First-principles data

Task: estimate the DFT (PBEsol) result for trigonal NaS2Sc [P-3m1].
Answer: ΔHf -1.77 eV/atom

When SiS2 (Ibam) is measured, the formation enthalpy is -250 kJ/mol (298 K, thermochemical tables).
Task: estimate the PET-OMat-S (machine-learned potential) result for tetragonal silicon(IV) sulfide (SiS2) [I4/mcm].
Answer: ΔHf 0.26 eV/atom

Task: estimate the r2SCAN meta-GGA result for Cd2SSe [Cm].
Answer: ΔHf -0.79 eV/atom

Task: estimate the MACE-MPA-0 (machine-learned potential) result for orthorhombic ordered Ga0.75Al0.25Sb [Amm2].
Answer: ΔHf -0.17 eV/atom

Q: What does PET-OMAD-S (machine-learned potential) give for orthorhombic barium triselenide (BaSe3) [Cmcm]?
A: The ΔHf is -0.98 eV/atom.

Task: estimate the PET-OMat-S (machine-learned potential) result for rhombohedral Al4As2PSb [R3m].
Answer: ΔHf -0.39 eV/atom

Q: What does DFT-LDA give for monoclinic HfS3TeZr [Cm] (remark: doubtful: it includes the strain energy of another functional's geometry)?
A: The ΔHf is -1.45 eV/atom.

Q: What does HSE06 hybrid DFT give for orthorhombic Al3AsBPSb2 [Amm2]?
A: The ΔHf is -0.09 eV/atom.

Q: What does PET-OMAD-S (machine-learned potential) give for ZnGa4P4S [R3m]?
A: The ΔHf is -0.47 eV/atom.

Q: What does DFT (PBEsol) give for orthorhombic Au3Mn2Nb3Ti3Zr [Cmm2]?
A: The ΔHf is -0.17 eV/atom.

Q: What does PET-OMAD-S (machine-learned potential) give for Cd2Al [Cmmm]?
A: The ΔHf is 0.11 eV/atom.

Task: estimate the HSE06 hybrid DFT result for trigonal AlCdCrF6 [P312].
Answer: ΔHf -2.38 eV/atom